Simulation summary

Compound; Space group; Case; Theory; Remark; Result; expt.
orthorhombic NaK2TlBr4; Cmmm; -; PBEsol; -; average volume per atom 32.8 A^3/atom; -
Mn2InSbO6; R3; -; PET-OMat-S (machine-learned potential); not the ground state; "elastic tensor component C44 59.02 GPa; polycrystalline Poisson's ratio ν (Hill average) 0.315; polycrystalline longitudinal sound velocity 6.203 km s⁻¹; transverse elastic wave velocity in the polycrystal 3.225 km s⁻¹; Debye temperature from elastic wave velocities 464.1 K"; -
trigonal RuCu4Al3; P3m1; -; r2SCAN; -; average volume per atom 13.2 A^3/atom; -
trigonal RuCu2Ag; P3m1; -; r2SCAN; -; "electronic density of states near the Fermi level (within about 0.2 eV) 0.751 states/eV per atom; average Fermi velocity 4.476 10⁵ m/s"; -
orthorhombic CdHg2Zn3S6; Pmm2; -; PBEsol; -; average volume per atom 22.0 A^3/atom; -
tetragonal O; P42/mnm; under 4.5 GPa; HISS; -; maximum local spin moment 0.658 Bohr magnetons; -
PtAu; P4/nmm; 4 + 4 superlattice; HSEsol; -; electronic density of states near the Fermi level (within about 0.4 eV) 0.607 states/eV per atom; -
tetragonal PtNiSi; P42/mmc; -; LDA; -; calculated energy band gap 0.00 eV; PtNiSi (P-62m): band gap = 0 eV (metallic, no gap)
monoclinic Tl2SnPbS3; Cm; -; PET-MAD-S 1.6 (machine-learned potential); -; average volume per atom 28.3 A^3/atom; -
trigonal MoSiGe; P3212; (0001) biaxial strain, ε_∥ = +1.5%, ε_⊥ = 0; PBEsol; -; "energy difference ΔE with respect to the unstrained lattice 8.465 meV/atom; average in-plane normal stress (+ tensile, − compressive) 6.194 GPa"; -
orthorhombic CaAl2S4; Cccm; -; PET-OMat-S (machine-learned potential); -; average volume per atom 22.4 A^3/atom; -
tetragonal Zr2PdP3; P-4m2; -; r2SCAN+SOC; -; electronic density of states near the Fermi level (within about 0.2 eV) 0.318 states/eV per atom; -